crystal & space group & system & experiment & functional & remark & calculated band gap E$_{g}$ [eV] \\
\hline
PdSi & P4/nmm & - & PdSi (B31, Pnma): band gap 0 eV (a metal, no gap) & MS2 & - & 0.00 \\
Ti$_{2}$CaSe$_{5}$ & C2 & - & - & HSE06 & doubtful & 0.54 \\
SnZnAg$_{2}$S$_{4}$ & I$\bar{4}$2m & +0.5% biaxial strain parallel to (110) & - & RS-DDH & - & 1.42 \\
β-TiAl$_{2}$O$_{5}$ & - & -1% axial strain in the [001] direction & - & vdW-DF-C09 & - & 3.05 \\
ordered In$_{0.75}$Ga$_{0.25}$Se$_{0.75}$S$_{0.25}$ & Cm & P = 6 GPa & - & LDA & - & 0.56 \\
Al$_{2}$SrB$_{2}$O$_{7}$ & R32 & lattice parameters set to CaAl$_{2}$B$_{2}$O$_{7}$ values & - & N12 & - & 5.37 \\
TlKS$_{3}$ & Cmc2$_{1}$ & [001]–[010] shear strain: +3.38% & - & HSE06 & - & 1.77 \\
NaNCO & R$\bar{3}$ & lattice parameters set to AgNCO values & - & HSE06 & - & 6.39 \\
ordered Si$_{1.5}$Ge$_{0.5}$C & I$\bar{4}$m2 & -1.5% biaxial strain parallel to (100) & - & GFN1-xTB (tight binding) & - & 0.00 \\
B$_{3}$AlSb$_{4}$ & Pm & - & - & r²SCAN+D3(BJ) & doubtful: the gap is so narrow that the bands may be crossed or inverted & 0.09 \\
Li$_{2}$O & Fm$\bar{3}$m & - & band gap 8.0 eV & GW (G0W0 from PBE) & - & 7.34 \\
GaIrCaSi & R3m & lattice parameters set to CaIrGaAl values & - & HSE06 & - & 0.00 \\